Calculated properties

Compound; Space group; Theory; Result; measured
eulytine-type Bi4Ge3O12; -; DFT-HSE06; volume 15.7 Å³/atom; volume = 15.22 Å³/atom (diffraction)
15R-SiC; R3m, No. 160; DFT-HSE06; calculated electronic band gap 2.85 eV; band gap = 3.02 eV (15R)
diamond cubic Si; -; DFT-r2SCAN; "density 2.31 g cm⁻³; energy above the convex hull of competing phases 0 meV/atom; E_coh 4.67 eV/atom"; density = 2.33 g/cm³ (diamond type), cohesive energy = 4.63 eV per atom (diamond structure)
Sn3SiO4(PO4)2; P212121; DFT-r2SCAN; enthalpy of formation -2.16 eV/atom; -